Computed values

PET-MAD-S 1.6 (machine-learned potential) predicts that rhombohedral GeSe (ε_biax = +2% in the (0001) plane) (remark: doubtful: it relaxed to a cell whose proportions differ from the given one's by over 8%) has a volume of 24 Å³ per atom. Measurements on unstrained GeSe (Pnma) find a volume of 22.91 Å³/atom (diffraction).

PBEsol predicts that Ag₃Sb (space group P6̄m2, No. 187) has a volume of 19 Å³ per atom. As measured, Ag3Sb (Pmm2) has a volume of 18.69 Å³/atom (diffraction).

SevenNet-l3i5 (machine-learned potential) predicts that TiSiO4 (space group P21/c) has a volume of 9 Å³ per atom.

PBEsol predicts that Mg₃ZnS₄ (space group Pm3̄m, No. 221) (under an applied pressure of 6 GPa) has a volume of 16 Å³ per atom.

PET-OMAD-S (machine-learned potential) gives AlGa₃P₄ (space group P4̄3m, No. 215) a volume of 20 Å³ per atom.

PW91 gives cubic PbTiO3 (space group Pm-3m) a volume of 12 Å³ per atom. In the lab, PbTiO3 (P4mm) shows a volume of 12.68 Å³/atom (298 K, diffraction).

PBEsol+D3(BJ) gives In3GaP4 (space group R3m) (-1.6% biaxial strain in the (0001) plane) a volume of 23 Å³ per atom.

PBEsol predicts that CdMg2CuO4 (space group Pm) has a volume of 13 Å³ per atom.

r²SCAN gives 2H-SiC (uniaxial strain ∥ [0001]: -0.5%) a volume of 10 Å³ per atom. In the lab, unstrained SiC (P63mc) shows a volume of 10.34 Å³/atom (diffraction).

PET-MAD-S 1.6 (machine-learned potential) predicts that Sn4Se5S3 (space group Cm) (-2% biaxial strain in the (010) plane) has a volume of 25 Å³ per atom.

PBEsol predicts that MnRuAs (space group P6̄2m, No. 189) (ε_biax = -1.5% in the (0001) plane) has a volume of 14 Å³ per atom. Experiment gives unstrained MnRuAs (P-62m) a volume of 14.76 Å³/atom (diffraction).

PBEsol predicts that CoPd (space group R3̄m, No. 166) has a volume of 13 Å³ per atom.

PBE predicts that B2 MgAu (space group Pm-3m) has a volume of 18 Å³ per atom. Measurements on it find a volume of 17.31 Å³/atom (diffraction).

PBEsol predicts that Na2LaNdO4 (space group I-4m2) has a volume of 15 Å³ per atom.

PBE gives Ta3CN2 (space group Amm2) a volume of 12 Å³ per atom.

Tersoff (force field) gives GeSi3 (space group P3m1) (+3% biaxial strain in the (0001) plane) a volume of 22 Å³ per atom.

PBE gives TiNi (space group P4/nmm, No. 129) a volume of 14 Å³ per atom. In experiments on TiNi (P21/m), the volume is 13.73 Å³/atom (diffraction).

PBEsol gives FeSb (space group P6₃/mmc, No. 194) (spin-restricted) a volume of 16 Å³ per atom.

PBE gives SnAl₇ (space group P4/mmm, No. 123) a volume of 18 Å³ per atom.

LDA gives In₂AlP₂As (space group Cm, No. 8) (uniaxial strain ∥ [010]: -1%) a volume of 24 Å³ per atom.

r²SCAN gives In₃AlB₂N₆ (space group Cm, No. 8) (under an applied pressure of 2.5 GPa) a volume of 11 Å³ per atom.

PBEsol gives 4H-Ge (ε_biax = +1.5% in the (101̄0) plane) a volume of 24 Å³ per atom. Experimentally, unstrained Ge (Fd-3m) has a volume of 22.64 Å³/atom (298 K, diffraction).

r²SCAN predicts that SnGe₄SeTe₄ (space group Cm, No. 8) (ε_biax = -1% in the (010) plane) has a volume of 28 Å³ per atom.

PBEsol gives MgAl2CGe (space group P3m1) (at 3 GPa) a volume of 15 Å³ per atom.

PBE+D3(BJ) predicts that Ga₄N₃P (space group P3m1, No. 156) (remark: doubtful: the cell may not be fully relaxed) has a volume of 18 Å³ per atom.

PBE predicts that wurtzite MgO (space group P63mc) has a volume of 12 Å³ per atom. As measured, MgO (Fm-3m) has a volume of 9.33 Å³/atom (298 K, diffraction).

AM05 gives WTe2 (space group Pa-3) a volume of 24 Å³ per atom.

MACE-MPA-0 (machine-learned potential) predicts that GeSi₂ (space group C2/m, No. 12) has a volume of 21 Å³ per atom.

PBEsol predicts that AsGaB₂N₄ (space group Pm, No. 6) has a volume of 9 Å³ per atom.

MACE-MPA-0 (machine-learned potential) gives Hf2NbN3 (space group Immm) a volume of 11 Å³ per atom.

PBEsol gives Cu₃PTe₄ (space group I4̄2m, No. 121) (ε_biax = +1% in the (100) plane) a volume of 25 Å³ per atom.

r²SCAN gives D019 Ti₃Ga (ε_biax = +0.75% in the (0001) plane) a volume of 16 Å³ per atom. As measured, unstrained Ti3Ga (P63/mmc) has a volume of 16.54 Å³/atom (diffraction).